Q: What does DFT-LDA give for a (010) slab of orthorhombic Ag3SeF2 in Immm (10.3 Å thick layer)?
A: The work function φ is 5.55 eV.

Q: What does hybrid DFT (HSE06) give for a (110) slab of tetragonal InIr2Ti in P4/mmm (4.2 Å thick layer)?
A: The electronic DOS in a window of about ±0.2 eV centered on the Fermi energy is 0.538 states/eV per atom.

Q: What does DFT (r2SCAN) give for a (110) slab of monoclinic Ru2BaO8 in C2/m (9.4 Å thick layer)?
A: The max. atomic spin moment m_s is 0.497 μB.

Q: What does PET-MAD-S 1.6 (machine-learned potential) give for a (010) slab of monoclinic ordered Ga0.5Al0.5As0.5Sb0.5 in Cm (13.3 Å thick layer)?
A: The E_surf is 0.31 J m-2.

Q: What does PET-OMat-S (machine-learned potential) give for monoclinic Sn3Ru8FeSc6 in Cm (intermediate pair)?
A: The pair association energy (negative favors association) is -0.047 eV.

Q: What does mBEEF give for Sn substituting for Si in Ge5Si in R32 (1 in 8)?
A: The theoretical widest gap in the density of states around E_F is 0.441 eV and the theoretical energy gap between occupied and unoccupied states is 0.441 eV.

Q: What does DFT (r2SCAN) give for orthorhombic Bi2NbCaO8 in Cmmm?
A: The formation enthalpy is -1.93 eV atom⁻¹.

Q: What does rev-vdW-DF2 give for 2H-WS2 in P63/mmc?
A: The theoretical widest gap in the density of states around E_F is 0.964 eV and the theoretical energy gap between occupied and unoccupied states is 0.964 eV.
As measured, it has a band gap of 1.4 eV (layered van der Waals crystal, 300 K, ionic liquid-gated ambipolar transistor transfer curves).

Task: estimate the HSE12s result for copper incorporated on the nickel sublattice in hexagonal Ni2SrGe in P63/mmc (1 out of 16).
Answer: electronic DOS in a window of about ±0.4 eV centered on the Fermi energy 0.423 states/eV per atom

Q: What does DFT (r2SCAN) give for a neutral Cd vacancy in CdSnWO6 in P42nm (36-atom cell, from the pure elements)?
A: The E_f is 5.63 eV.

Q: What does MACE-MPA-0 (machine-learned potential) give for Bi substituting for Si in SiSb4Te7 in P-3m1 (1 in 4) (remark: doubtful: it includes the strain energy of another functional's geometry)?
A: The energy of substitution is -0.59 eV.

Q: What does DFT-LDA give for a neutral phosphorus vacancy defect (next to 3 Ga and 1 In) in orthorhombic Ga5InP3As3 in Pmm2 (24-atom simulation cell, with respect to the elemental phases) (remark: doubtful: it includes the strain energy of another functional's geometry)?
A: The E_f is 3.05 eV.

Task: estimate the DFT-LDA result for a (001) slab of monoclinic AuO in C2/c (7.7 Å thick layer) (remark: doubtful: it includes the strain energy of another functional's geometry).
Answer: E_surf 1.31 J m-2

Q: What does hybrid DFT (HSE06) give for Sr2MnPt3Si4 in P-4m2 (remark: doubtful)?
A: The VRH shear modulus G is 47.30 GPa, the VRH Young's modulus is 124.1 GPa, the elastic tensor component C11 is 176.1 GPa, the elastic tensor component C12 is 54.64 GPa, the elastic tensor component C13 is 91.80 GPa and the elastic tensor component C33 is 164.4 GPa.

Q: What does HISS give for cation-ordered rock-salt NbLi3O4?
A: The theoretical widest gap in the density of states around E_F is 6.491 eV and the theoretical energy gap between occupied and unoccupied states is 6.491 eV.

Task: estimate the DFT (PBEsol) result for a neutral Al-on-Fe antisite (site 2 of 2) in UFe8Al4 in C2/m (26-atom cell) (remark: doubtful).
Answer: electronic DOS in a window of about ±0.4 eV centered on the Fermi energy 0.917 states/eV per atom, spin polarization P close to the Fermi level -21.76 %, net magnetic moment of the simulation cell (spin only) 20.98 μB and max. atomic spin moment m_s 2.241 μB

Q: What does DFT (r2SCAN) give for monoclinic Sc5SbP3Se in Cm?
A: The ρ_calc is 4.203 g/cm^3, the average nearest-neighbor distance is 2.647 angstrom, the cell parameter a is 12.19 angstrom, the unit-cell parameter b is 5.493 angstrom, the c-axis length is 8.620 angstrom and the cell angle beta (conventional cell) is 134.8 degrees.

Q: What does DFT (r2SCAN) give for neutral scandium on the magnesium site in orthorhombic CrScMgS4 in Imma (28-atom simulation cell, with respect to the elemental phases)?
A: The E_f is -0.49 eV.

Task: estimate the DFT (r2SCAN) result for the (100) surface of TiRh5Zn2 in I4/mmm (3.9 Å film).
Answer: work function φ 4.79 eV

Q: What does DD-RSH-CAM give for a neutral oxygen vacancy defect (site 3 of 4) in triclinic Zn2CuP2O8 in P-1 (26-atom supercell)?
A: The theoretical energy gap between occupied and unoccupied states is 5.574 eV, the net magnetic moment of the simulation cell (spin only) is 2 μB and the max. atomic spin moment m_s is 0.893 μB.

Task: estimate the hybrid DFT (HSE06) result for a (11-20) slab of rhombohedral NiPtHf2Si2 in R3m (8.3 Å thick layer).
Answer: theoretical bandgap energy 0.42 eV

Task: estimate the DFT (PBEsol) result for chlorine incorporated on the fluorine sublattice (site 3 of 4) in monoclinic VNaF4 in P21/c (1 out of 32).
Answer: energy of substitution 2.54 eV

Q: What does DFT (PBEsol) give for a neutral tantalum vacancy defect (site 1 of 4) in trigonal MoNbTa4C3 in P3m1 (36-atom supercell)?
A: The electronic DOS in a window of about ±0.4 eV centered on the Fermi energy is 0.399 states/eV per atom.

Task: estimate the DFT (PBEsol) result for a (100) slab of tetragonal RhMoZr6 in I4/mmm (11.6 Å thick layer).
Answer: work function φ 4.04 eV

Q: What does SOGGA give for a neutral yttrium vacancy defect (next to 1 P, 2 Sb and 3 Te) in rhombohedral Y8Sb3PTe4 in R-3m (32-atom simulation cell, with respect to the elemental phases) (remark: doubtful: it includes the strain energy of another functional's geometry)?
A: The E_f is 2.57 eV.

Q: What does DFT (PBEsol) give for tetragonal Cr5TiSi2 in P-4m2?
A: The electronic DOS in a window of about ±0.4 eV centered on the Fermi energy is 0.626 states/eV per atom and the mixing enthalpy with respect to Pm-3n Ti3Si and Pm-3n Cr3Si is -8.665 meV atom⁻¹.

Task: estimate the rVV10 result for a sheet of Ca2CdI6 in P-31m (4 layers).
Answer: conduction band minimum below the vacuum level 4.32 eV

Task: estimate the PET-OMat-S (machine-learned potential) result for monoclinic Sn3Pd5Cu3 in Cm.
Answer: formation enthalpy -0.33 eV atom⁻¹

Task: estimate the OFR2 result for a sheet of NbWSSe3 in Pmn21 (1 layer).
Answer: electronic DOS in a window of about ±0.2 eV centered on the Fermi energy 0.451 states/eV per atom

Task: estimate the rVV10 result for antimony incorporated on the germanium sublattice (site 6 of 8) in monoclinic ordered GeS0.125Se0.625Te0.25 in Pm (1 out of 16).
Answer: energy of substitution 0.72 eV

Q: What does DFT-LDA give for a (100) slab of orthorhombic AlPt2Sc3 in Immm (5.3 Å thick layer)?
A: The work function φ is 3.78 eV.

Task: estimate the HISS result for a (110)-oriented slab of Rb2TeO2F4 (thickness ≈ 10 Å, indexed as {10-10} in the underlying hexagonal cell, Tl substituted for the outermost Rb).
Answer: theoretical direct band gap 5.231 eV